Calculated properties

Calculations on a freestanding sheet of TiTe$_{2}$ with LDA yield a work function of 5.01 eV.
Calculations on Mg$_{2}$Cd$_{4}$S$_{3}$Se$_{3}$ in P3m1, no. 156 (4 GPa) with LDA yield a harmonic mean of the directional hole effective masses of 0.364 m_0.
With PBEsol, we obtain for MgCdZn$_{4}$O$_{6}$ in P3m1, no. 156 (ε_[1-100] = +1.5%, uniaxial) an E(ε) − E(0) of 0.972 meV per atom and a uniaxial stress (tension positive) of 1.573 GPa.
Calculations on SnSi2O6 in C2 (-1.2% biaxial strain in the (100) plane) with revPBE+D3(BJ) yield a harmonic mean of the directional hole effective masses of 2.636 m_0, an E(ε) − E(0) of 0.815 meV per atom and a mean in-plane stress (negative in compression) of -0.860 GPa.
With PBE, we obtain for BaSrHf2O6 in P4/mmm (+1.6% biaxial strain in the (001) plane) an E(ε) − E(0) of 7.951 meV per atom and a mean in-plane stress (negative in compression) of 5.419 GPa.
As measured, Ge2SSe (alloy, Pnma) has a band gap of 1.38 eV (polarised absorption and photoreflectance). With HSE06@PBE, we obtain for Ge$_{2}$SSe in Pmn2$_{1}$, no. 31 a calculated E$_{g}$ of 1.24 eV.
Calculations on EuSrO$_{2}$ in P2/m, no. 10 (uniaxial ε_[001] = +3.6%, ε$_{⊥}$ = 0) with PET-OMat-S (machine-learned potential) yield an E(ε) − E(0) of 10.57 meV per atom and a uniaxial stress (tension positive) of 5.315 GPa.
Calculations on InYO$_{3}$ in P3m1, no. 156 with PBEsol (remark: doubtful) yield a harmonic mean of the directional hole effective masses of 0.965 m_0.
With r²SCAN, we obtain for Pt$_{4}$SiGe$_{5}$ in Imm2, no. 44 a mass density of 8.943 g/cm^3, an avg. NN distance r$_{NN}$ of 2.376 angstrom, a lattice parameter a of 3.763 angstrom, a lattice constant b of 4.167 angstrom, a lattice constant c of 27.74 angstrom and a mean bond length between the Pt site and its 4 nearest neighbours of 2.426 angstrom.
Calculations on Ge$_{3}$Si$_{3}$N$_{8}$ in Pm, no. 6 with LDA yield a calculated E$_{g}$ of 3.26 eV.
With r²SCAN, we obtain for LiNbO3-type ZnSnO$_{3}$ an atomic volume of 11.2 Å³ per atom.
Calculations on GeSi$_{3}$ in P-4m2, no. 115 (-3% biaxial strain parallel to (001)) with PBEsol yield an E(ε) − E(0) of 19.70 meV per atom and a mean in-plane stress (negative in compression) of -5.216 GPa.
With LDA, we obtain for a freestanding sheet of SnPtSe$_{4}$ an E$_{vac}$ − E$_{CBM}$ of 4.85 eV.
Calculations on Ta5NbN6 in Pmm2 with r²SCAN yield an atomic volume of 10.8 Å³ per atom.
With MACE-MPA-0 (machine-learned potential), we obtain for CoAgCu$_{4}$ in R-3m, no. 166 (remark: doubtful: it relaxed to a cell whose proportions differ from the given one's by over 8%; without LO-TO splitting) a highest optical phonon frequency at Γ of 232 1/cm.
With optB88-vdW, we obtain for TaWS$_{3}$Te in P3m1, no. 156 a mean density of states in a window of roughly ±0.2 eV centred on E$_{F}$ of 0.728 states/eV per atom.
With LDA, we obtain for AuMn$_{2}$FeO$_{4}$ in Pmmm, no. 47 a mean density of states in a window of roughly ±0.2 eV centred on E$_{F}$ of 0.806 states/eV per atom, a degree of spin polarisation around E$_{F}$ of -43.22 % and a largest local spin magnetic moment μ$_{spin}$ of 3.676 μ_B.
In the lab, FeSi (P213) shows a shear modulus of 116.5 GPa (ultrasonic interferometry with synchrotron X-rays), a Young's modulus of 312 GPa (polycrystal, 273 K, flexural resonance), a C11 of 346.3 GPa (single crystal, 6.5 K, ultrasonic pulse-echo), a C12 of 112.9 GPa (single crystal, 292.8 K, ultrasonic pulse-echo) and a C44 of 125.2 GPa (single crystal, 300 K). With PBEsol, we obtain for ε-FeSi in P213 an arithmetic mean of the Voigt and Reuss shear moduli of 149.4 GPa, a Hill-averaged Young's modulus of 371.2 GPa, an elastic tensor component C$_{11}$ of 417.6 GPa, an elastic tensor component C$_{12}$ of 151.8 GPa and an elastic tensor component C$_{44}$ of 161.5 GPa.
With LDA, we obtain for LaMnPS in P4/nmm, no. 129 (12 GPa) a calculated E$_{g}$ of 0.00 eV.
Experiment gives SnF2 (P212121) a volume of 18.11 Å³/atom (diffraction). Calculations on SnF2 in Fm-3m with LDA yield an atomic volume of 15.6 Å³ per atom.
Calculations on ScGe$_{2}$TaS$_{6}$ in Fm-3m, no. 225 with PET-OMat-S (machine-learned potential) yield an atomic volume of 22.9 Å³ per atom.
With LDA, we obtain for Sc2GaAlO6 in R3 (remark: doubtful) a m$_{e}$* of 1.31 m_0.
Calculations on trigonal ReMo3S5Se3 in P3m1 (under uniaxial strain of +2.4% in the [11-20] direction) with optB88-vdW yield a mean density of states in a window of roughly ±0.4 eV centred on E$_{F}$ of 0.314 states/eV per atom.
With LDA, we obtain for a freestanding sheet of ScBiSb$_{2}$Se$_{2}$Te$_{4}$ (uniaxial ε = +3% along the shortest lattice translation) (remark: doubtful) an IP of 5.77 eV.
With r²SCAN, we obtain for hexagonal LiO in P63/mmc (-0.5% uniaxial strain along [11-20]) a m$_{e}$* of 0.88 m_0.
With HSE06@PBE, we obtain for Na$_{3}$HF$_{2}$ in C2/m, no. 12 (ε_[100] = +0.8%, uniaxial) a calculated smallest direct gap of 5.374 eV.
Calculations on stannite-type Cu$_{2}$CdSnTe$_{4}$ with PET-OMAD-S (machine-learned potential) yield an atomic volume of 29.6 Å³ per atom.
With PBEsol, we obtain for ZrRuN$_{2}$ in P4/mmm, no. 123 an enthalpy of formation of -0.67 eV per atom.
With r²SCAN, we obtain for a sheet of ScGeBiTe4 (remark: doubtful) an E$_{vac}$ − E$_{CBM}$ of 4.98 eV.
With PBE, we obtain for Na$_{2}$MnZnAs$_{2}$ in P-4m2, no. 115 a m$_{e}$* of 0.19 m_0.
With PBE, we obtain for PdAgCuBi in P3m1, no. 156 (using the PdAgCuIn cell parameters) (remark: doubtful) an average Fermi velocity of 7.866 10⁵ m/s.
With LDA, we obtain for SiSn in Pmma, no. 51 (remark: without LO-TO splitting) a highest optical phonon frequency at Γ of 409 1/cm.